Calculated properties

Calculations on U2Rh2In (P4/mbm) with LDA yield a density of states N(E) averaged over approximately EF ± 0.2 eV of 2.382 states/eV per atom, a spin polarization P close to the Fermi level of 46.20 % and a maximum local spin moment of 0.934 μ_B.

With SOGGA, we obtain for Zn2Cd3S3Se2 (R3m) a harmonic average of the effective mass of holes over crystal directions of 0.248 mₑ.

Calculations on AlB2 (P6/mmm) with vdW-DF3-opt2 yield a bulk modulus B0 of 184 GPa. As measured, AlB2 (P6/mmm) has a bulk modulus of 170 GPa.

With r2SCAN, we obtain for Mo5Ni6Al (Immm) a density of states N(E) averaged over approximately EF ± 0.4 eV of 0.906 states/eV per atom, a Hill shear modulus of 82.79 GPa, an E_VRH of 222.2 GPa, a Poisson's ratio (Hill) of 0.342, a polycrystalline longitudinal sound velocity of 6.099 km s⁻¹ and a S-wave velocity of the polycrystalline material of 2.987 km s⁻¹.

Calculations on BaBi2ZrO6 (R3) with r2SCAN (remark: doubtful) yield a harmonic average of the effective mass of holes over crystal directions of 2.169 mₑ.

Calculations on Zr2Ti5C3N4 (R3m) with AM05 (remark: doubtful: it includes the strain energy of another functional's geometry) yield an enthalpy of formation of -1.55 eV atom⁻¹.

Calculations on RuNi2Pt2Pd (P4/mmm) with LDA yield a density of states N(E) averaged over approximately EF ± 0.2 eV of 1.597 states/eV per atom, a spin polarization P close to the Fermi level of -30.70 % and a maximum local spin moment of 0.443 μ_B.

Calculations on scheelite-type KTcO4 with PET-OMat-S (machine-learned potential) yield a cell volume per atom of 18.1 Å^3/atom. In the lab, KTcO4 (I41/a) shows a volume of 16.99 Å³/atom (diffraction).

Calculations on TiSeHBr (R3m) (using the HfSeHBr cell parameters) with PBEsol+DMFT yield a largest local d moment surviving at long times in the paramagnet of 0.063 μ_B and an instantaneous d-shell moment (maximum over sites) of 1.508 μ_B.

Calculations on PbMg2SeTe2 (Cm) with r2SCAN yield a harmonic average of the effective mass of holes over crystal directions of 0.698 mₑ.

Calculations on RbCrSnSe4 (P1) (P1 order with 67% unlike pairs) with PBE0 yield a net magnetization of 0.43 Bohr magnetons per atom.

With PBEsol, we obtain for NbNi2 (I4/mmm) (remark: without LO-TO splitting) a top zone-centre optical mode of 243 cm-1.

Calculations on post-aragonite CaCO3 (Pmmn) with MACE-MPA-0 (machine-learned potential) yield an enthalpy of formation of -2.29 eV atom⁻¹. Measurements on CaCO3 (phase not stated) find a formation enthalpy of -1207.1 kJ/mol (298 K, polymorph not named, listed separately from calcite).

With PBEsol, we obtain for GdSbO4 (P2/c) a frequency of the lowest Γ-point optical mode (negative values denote imaginary frequencies) of 102.8 cm-1.

With PBEsol, we obtain for TlC4O2F2 (P-1) (uniaxially strained by +0.75% along [010]) (remark: doubtful) a harmonic average of the effective mass of holes over crystal directions of 2.907 mₑ.

With PBEsol, we obtain for ZnSnP14 (Pnma) (uniaxially strained by -3% along [010]) an applied uniaxial stress (σ > 0 for tension) of -5.217 GPa.

With PET-MAD-S 1.6 (machine-learned potential), we obtain for Ba5LiZn4 (P4/mmm) a frequency of the lowest Γ-point optical mode (negative values denote imaginary frequencies) of 26.42 cm-1.

Calculations on SrAuP (I-4m2) with AM05 yield a density of states N(E) averaged over approximately EF ± 0.2 eV of 0.192 states/eV per atom.

With r2SCAN+D3(BJ), we obtain for ZrMo2O8 (C2/m) (uniaxially strained by -1.6% along [001]) an electron band mass of 1.00 mₑ.

Calculations on NiAlAsSe (R3m) (using the ZnAlAsSe cell parameters) with BEEF-vdW yield a density of states N(E) averaged over approximately EF ± 0.2 eV of 0.863 states/eV per atom, a mean Fermi velocity ⟨vF⟩ of 2.858 10⁵ m/s, a spin polarization P close to the Fermi level of -29.79 % and a maximum local spin moment of 0.801 μ_B.

Calculations on Co2Pb5 (R-3m) with r2SCAN yield a cell volume per atom of 23.9 Å^3/atom.

With r2SCAN, we obtain for BaSe2Mo2O11 (Cmc21) an electron band mass of 2.17 mₑ.

With SevenNet-0 (machine-learned potential), we obtain for AgSeO3 (P21/m) a Hill shear modulus of 20.36 GPa, an E_VRH of 52.99 GPa, a Poisson's ratio (Hill) of 0.301, a polycrystalline longitudinal sound velocity of 3.501 km s⁻¹, a S-wave velocity of the polycrystalline material of 1.868 km s⁻¹ and a θD from the mean sound velocity of 261.8 K.

With vdW-DF-cx, we obtain for hcp Pt a cell volume per atom of 15.2 Å^3/atom. In the lab, Pt (Fm-3m) shows a volume of 15.09 Å³/atom (diffraction).